Calculated properties

trigonal CoCl2 (cobalt(II) chloride) (No. 164) by rev-vdW-DF2 (remark: without LO-TO splitting) → highest zone-center phonon frequency 255 cm-1
chalcopyrite AGSe, under biaxial strain of -2.4% in the (001) plane by GGA-PBEsol (remark: without LO-TO splitting) → highest zone-center phonon frequency 243 cm-1; vs measured: unstrained AgGaSe2 (I-42d): highest zone-centre phonon = 252.1 cm⁻¹ (polarised infrared spectroscopy)
ZnTe (zinc telluride) by r²SCAN (remark: without LO-TO splitting) → highest zone-center phonon frequency 177 cm-1; vs measured: highest zone-centre phonon = 177 cm⁻¹ (zinc blende, single crystal, 300 K, off-resonance Raman)
B2 YZn by GGA-PBE (remark: without LO-TO splitting) → highest zone-center phonon frequency 150 cm-1
cubic perovskite CsCdF3 (Pm-3m) by GGA-PBEsol (remark: without LO-TO splitting) → highest zone-center phonon frequency 373 cm-1
rhombohedral tantalum niobium nitride (Ta2NbN3) (No. 155), under biaxial strain of +1.6% in the (10-10) plane by DFT-LDA (remark: without LO-TO splitting) → highest zone-center phonon frequency 579 cm-1
Bi1 Ge1 In1 Te4, 2D slab by DFT-LDA (remark: without LO-TO splitting) → highest zone-center phonon frequency 166 cm-1
orthorhombic ordered AlSe0.5S0.5 (No. 31), +0.5% uniaxial strain parallel to [001] by GGA-PBE (remark: without LO-TO splitting) → highest zone-center phonon frequency 458 cm-1
monoclinic Ag1 Al1 O12 Sb4 (No. 10) by SevenNet-l3i5 (machine-learned potential) (remark: without LO-TO splitting) → highest zone-center phonon frequency 667 cm-1
orthorhombic titanium niobium germanide (Ti2NbGe6) (No. 21) by PET-OMat-S (machine-learned potential) (remark: without LO-TO splitting) → highest zone-center phonon frequency 273 cm-1
tetragonal SnO2 (stannic oxide) (No. 136), cell parameters taken from RuO2 by r²SCAN (remark: without LO-TO splitting) → highest zone-center phonon frequency 965 cm-1; vs measured: unstrained SnO2 (rutile, P42/mnm): highest zone-centre phonon = 776 cm⁻¹ (B2g Raman)
1T-rhodium ditelluride (No. 164) by PET-MAD-S 1.6 (machine-learned potential) (remark: without LO-TO splitting) → highest zone-center phonon frequency 178 cm-1
cubic Ru-Co-Al compound RuCoAl2 (No. 225) by GGA-PBE (remark: without LO-TO splitting) → highest zone-center phonon frequency 343 cm-1
tetragonal thallium gallium antimonide (TlGaSb2) (No. 115) by vdW-DF-cx (remark: without LO-TO splitting) → highest zone-center phonon frequency 191 cm-1
NbP (I41md) by SevenNet-0 (machine-learned potential) (remark: without LO-TO splitting) → highest zone-center phonon frequency 308 cm-1; vs measured: highest zone-centre phonon = 391 cm⁻¹ (single crystal, Raman at room temperature)
orthorhombic barium strontium zirconium oxide (BaSrZr2O6) (No. 38) by MACE-MPA-0 (machine-learned potential) (remark: without LO-TO splitting) → highest zone-center phonon frequency 748 cm-1